DFT results

## NbOBrI2 [C2/m], +0.5% biaxial strain in the (010) plane
r2SCAN+D3(BJ) results
lattice constant a: 14.21 Å
lattice constant b: 3.848 Å
lattice constant c: 12.27 Å
density: 4.950 g/cm³
mean distance to the nearest neighbour: 2.376 Å
shortest distance from Nb to its first shell of neighbours: 1.928 Å

## C14H10Cl4FeO2S7 [P-1], at 4 GPa
r2SCAN+D3(BJ) results
lattice constant a: 6.808 Å
lattice constant b: 8.847 Å
lattice constant c: 16.21 Å
density: 2.334 g/cm³
mean distance to the nearest neighbour: 1.422 Å
shortest distance from H to its first shell of neighbours: 1.077 Å

## Ir4CoAl5 [P4/mmm], +1.2% biaxial strain in the (001) plane
DFT (r2SCAN) results
lattice constant a: 3.005 Å
lattice constant c: 14.65 Å
density: 12.08 g/cm³
mean distance to the nearest neighbour: 2.564 Å
shortest distance from Ir to its first shell of neighbours: 2.586 Å
longest distance from Ir to its first shell of neighbours: 3.005 Å

## Al2GaZr [I4/mmm, No. 139]
DFT (r2SCAN) results
lattice constant a: 3.910 Å
lattice constant c: 9.119 Å
density: 5.119 g/cm³
mean distance to the nearest neighbour: 2.765 Å

## Ir4CoLu [Cmmm, No. 65], at 10 GPa
DFT-PBEsol results
lattice constant a: 5.175 Å
lattice constant b: 8.436 Å
lattice constant c: 4.196 Å
density: 18.18 g/cm³
mean distance to the nearest neighbour: 2.534 Å
mean distance from the Lu site to its 18 nearest neighbours: 3.150 Å

## AlInAs2 [P3m1, No. 156]
hybrid DFT (HSE06) results
lattice constant a: 4.151 Å
lattice constant c: 6.839 Å
density: 4.745 g/cm³
mean distance to the nearest neighbour: 2.505 Å
shortest distance from As to its first shell of neighbours: 2.457 Å
longest distance from As to its first shell of neighbours: 2.644 Å

## Ba2Ca2Zn2AsPBi2 [Cm], at 3 GPa
hybrid DFT (HSE06) results
lattice constant a: 17.95 Å
lattice constant b: 4.414 Å
lattice constant c: 7.009 Å
density: 6.038 g/cm³
mean distance to the nearest neighbour: 2.832 Å
shortest distance from Bi to its first shell of neighbours: 2.737 Å

## Ni6AlTe2 [I4mm]
DFT (r2SCAN) results
lattice constant a: 3.703 Å
lattice constant c: 18.81 Å
density: 8.169 g/cm³
mean distance to the nearest neighbour: 2.485 Å

## Sn2WS6 [C2/m, No. 12], +1% uniaxial strain along [010]
r2SCAN+rVV10 results
lattice constant a: 16.01 Å
lattice constant b: 3.562 Å
lattice constant c: 7.247 Å
density: 5.034 g/cm³
mean distance to the nearest neighbour: 2.469 Å
shortest distance from W to its first shell of neighbours: 2.372 Å

## 6H-Ta2SrBa3O9, +0.8% biaxial strain in the (0001) plane
hybrid DFT (HSE06) results
lattice constant a: 6.124 Å
lattice constant c: 15.41 Å
density: 6.671 g/cm³
mean distance to the nearest neighbour: 2.141 Å
shortest distance from Ta to its first shell of neighbours: 1.896 Å
longest distance from Ta to its first shell of neighbours: 2.135 Å
lab value: unstrained Ta2SrBa3O9 (P63/m): a = 6.078, c = 15.336 Å (diffraction)

## PtSn2HfSe8 [P2/m, No. 10]
r2SCAN+D3(BJ) results
lattice constant a: 6.178 Å
lattice constant b: 7.465 Å
lattice constant c: 6.575 Å
density: 6.806 g/cm³
mean distance to the nearest neighbour: 2.597 Å
β of the conventional cell: 90.35 °

## CsIO3 [R3m, No. 160], -1.6% biaxial strain in the (0001) plane
DFT (r2SCAN) results
lattice constant a: 6.515 Å
lattice constant c: 8.178 Å
density: 5.101 g/cm³
strain normal to the (0001) plane: 1.106 %
lab value: unstrained CsIO3 (R3m): a = 6.605 Å; unstrained CsIO3 (monoclinic): density 4.85 g/cm³

## SrCaRuH6 [F-43m]
hybrid DFT (HSE06) results
lattice constant a: 7.396 Å
density: 3.855 g/cm³
mean distance to the nearest neighbour: 1.913 Å

## As2Te5 [C2/m, No. 12], +1% biaxial strain in the (100) plane
r2SCAN+D3(BJ) results
lattice constant a: 14.06 Å
lattice constant b: 4.050 Å
lattice constant c: 9.571 Å
density: 5.884 g/cm³
mean distance to the nearest neighbour: 2.728 Å
shortest distance from Te to its first shell of neighbours: 2.679 Å

## Hg2ZnSb2 [P3m1], +0.5% biaxial strain in the (0001) plane
DFT (r2SCAN) results
lattice constant a: 4.405 Å
lattice constant c: 7.820 Å
density: 8.972 g/cm³
mean distance to the nearest neighbour: 2.875 Å
shortest distance from Sb to its first shell of neighbours: 2.779 Å
longest distance from Sb to its first shell of neighbours: 3.150 Å

## Co2ZrGe3 [I4/mmm, No. 139], -2% biaxial strain in the (001) plane
DFT (r2SCAN) results
lattice constant a: 3.837 Å
lattice constant c: 24.09 Å
density: 7.994 g/cm³
mean distance to the nearest neighbour: 2.373 Å
shortest distance from Co to its first shell of neighbours: 2.255 Å
longest distance from Co to its first shell of neighbours: 2.335 Å

## CoRuAcO6 [P312, No. 149]
DFT (r2SCAN) results
lattice constant a: 5.064 Å
lattice constant c: 5.307 Å
density: 6.804 g/cm³
mean distance to the nearest neighbour: 1.952 Å
shortest distance from Ru to its first shell of neighbours: 1.928 Å
longest distance from Ru to its first shell of neighbours: 1.928 Å

## Sr8Te3SeH8 [C2/m]
DFT-PBEsol results
lattice constant a: 11.53 Å
lattice constant b: 11.53 Å
lattice constant c: 7.008 Å
density: 4.577 g/cm³
mean distance to the nearest neighbour: 2.629 Å
β of the conventional cell: 114.2 °

## Ag4Cl2IBr [I-4, No. 82]
hybrid DFT (HSE06) results
lattice constant a: 6.229 Å
lattice constant c: 12.59 Å
density: 4.824 g/cm³
mean distance to the nearest neighbour: 2.672 Å

## Ir3FeHf2 [Cmmm, No. 65], -0.75% uniaxial strain along [001]
DFT-PBEsol results
lattice constant a: 4.038 Å
lattice constant b: 12.34 Å
lattice constant c: 3.698 Å
density: 17.84 g/cm³
mean distance to the nearest neighbour: 2.693 Å
shortest distance from Ir to its first shell of neighbours: 2.657 Å

## C2GeSi [R3m, No. 160], at 8 GPa
r2SCAN+rVV10 results
lattice constant a: 2.850 Å
lattice constant c: 38.05 Å
density: 4.642 g/cm³
mean distance to the nearest neighbour: 1.826 Å
shortest distance from C to its first shell of neighbours: 1.531 Å
longest distance from C to its first shell of neighbours: 1.830 Å

## Sb2O3 [Pccn, No. 56], -2.25% uniaxial strain along [001]
DFT-PBEsol results
lattice constant a: 4.951 Å
lattice constant c: 5.261 Å
density: 6.068 g/cm³
mean distance to the nearest neighbour: 2.020 Å
shortest distance from Sb to its first shell of neighbours: 2.008 Å
longest distance from Sb to its first shell of neighbours: 2.070 Å
lab value: Sb2O3 (valentinite (orthorhombic), Pccn): a = 4.917, b = 12.478, c = 5.414 Å (300 K, powder XRD full-profile refinement, on the paper's own axes); unstrained Sb2O3 (valentinite, Pccn): density 5.67 g/cm³

## GaNiZr4 [P4/mcc, No. 124], at 6 GPa
DFT (r2SCAN) results
lattice constant a: 6.531 Å
lattice constant c: 5.208 Å
density: 7.375 g/cm³
mean distance to the nearest neighbour: 2.687 Å
shortest distance from Ni to its first shell of neighbours: 2.604 Å
longest distance from Ni to its first shell of neighbours: 2.728 Å

## ZrMoSeTe3 [P3m1, No. 156]
r2SCAN+rVV10 results
lattice constant a: 3.678 Å
lattice constant c: 27.68 Å
density: 6.646 g/cm³
mean distance to the nearest neighbour: 2.746 Å
shortest distance from Se to its first shell of neighbours: 2.661 Å
longest distance from Se to its first shell of neighbours: 2.667 Å

## SrPtCuGa2 [P4/nmm], +1% biaxial strain in the (001) plane
DFT (r2SCAN) results
lattice constant a: 4.453 Å
lattice constant c: 9.803 Å
density: 8.298 g/cm³
mean distance to the nearest neighbour: 2.666 Å
shortest distance from Sr to its first shell of neighbours: 3.274 Å
longest distance from Sr to its first shell of neighbours: 3.787 Å

## Cr3Ta2C2N3 [P3m1, No. 156], -1.5% biaxial strain in the (0001) plane
DFT (r2SCAN) results
lattice constant a: 2.782 Å
lattice constant c: 13.66 Å
density: 10.59 g/cm³
mean distance to the nearest neighbour: 2.067 Å
shortest distance from Ta to its first shell of neighbours: 2.199 Å
longest distance from Ta to its first shell of neighbours: 2.239 Å

## BaPt [P63/mmc]
DFT-PBEsol results
lattice constant a: 5.003 Å
lattice constant c: 5.397 Å
density: 9.437 g/cm³
mean distance to the nearest neighbour: 2.943 Å
lab value: a = 5.057, c = 5.42 Å (293 K, diffraction)

## Ag2W2NbTa3 [Pmm2, No. 25], at 3 GPa
DFT (r2SCAN) results
lattice constant a: 3.278 Å
lattice constant b: 6.555 Å
lattice constant c: 6.350 Å
density: 14.84 g/cm³
mean distance to the nearest neighbour: 2.777 Å

## Mo4IrCoSi2 [P-4m2]
DFT-PBEsol results
lattice constant a: 4.259 Å
lattice constant c: 6.045 Å
density: 10.46 g/cm³
mean distance to the nearest neighbour: 2.592 Å

## ZrS2 [P6_3mc, No. 186], +0.5% biaxial strain in the (0001) plane
HSE06+D3 results
lattice constant a: 3.681 Å
lattice constant c: 12.10 Å
density: 3.633 g/cm³
mean distance to the nearest neighbour: 2.560 Å
shortest distance from Zr to its first shell of neighbours: 2.560 Å
longest distance from Zr to its first shell of neighbours: 2.560 Å
lab value: unstrained ZrS2 (hexagonal, P-3m1): density 3.82 g/cm³ (theoretical density)

## MnFePtCo [Imm2], -1.2% uniaxial strain along [100]
DFT-PBEsol results
lattice constant a: 3.541 Å
lattice constant b: 3.650 Å
lattice constant c: 7.311 Å
density: 12.82 g/cm³
mean distance to the nearest neighbour: 2.522 Å
shortest distance from Co to its first shell of neighbours: 2.507 Å

## vacancy-ordered double perovskite Cs2TeBr6 [Fm-3m, No. 225]
hybrid DFT (HSE06) results
lattice constant a: 11.21 Å
density: 4.114 g/cm³
mean distance to the nearest neighbour: 2.984 Å
shortest distance from Br to its first shell of neighbours: 2.704 Å
longest distance from Br to its first shell of neighbours: 2.704 Å
lab value: a = 10.888 Å (diffraction)